high tridymite (SiO2)
functional: SevenNet-l3i5 (machine-learned potential)
cell volume per atom: 17.3 Å3/atom
measured: volume = 15.23 Å³/atom (diffraction)

NbWAl10 (P312, no. 149), ε_biax = +3% in the (0001) plane, all other strains zero
functional: LAK
remark: doubtful
DOS near E_F (about ±0.4 eV): 0.276 states/eV per atom

NbWS3Te (P3m1, no. 156), (0001) biaxial strain, ε = +0.8%
functional: PBE+D3(BJ)
cell volume per atom: 19.7 Å3/atom

HfWO5 (Cc)
functional: vdW-DF
remark: doubtful
orientationally averaged effective hole mass (harmonic average): 3.511 m_e

Hg6S3SeTe2 (P3m1, no. 156), with the lattice vectors of Cd6S3SeTe2
functional: PW91
theoretical band gap: 0.00 eV

SrGaGeH (P3m1, no. 156), (10-10) biaxial strain, ε = -2%
functional: HSE06@PBE
theoretical band gap: 0.95 eV

Ag3Au5 (I4/mmm, no. 139), (110) biaxial strain, ε = -1%
functional: DFT (PBEsol)
out-of-plane strain ε_⊥ for the (110) orientation: 1.560 %

Co3Pd (P-3m1, no. 164), ε_[0001] = +3%, uniaxial
functional: MEAM (force field)
cell volume per atom: 12.3 Å3/atom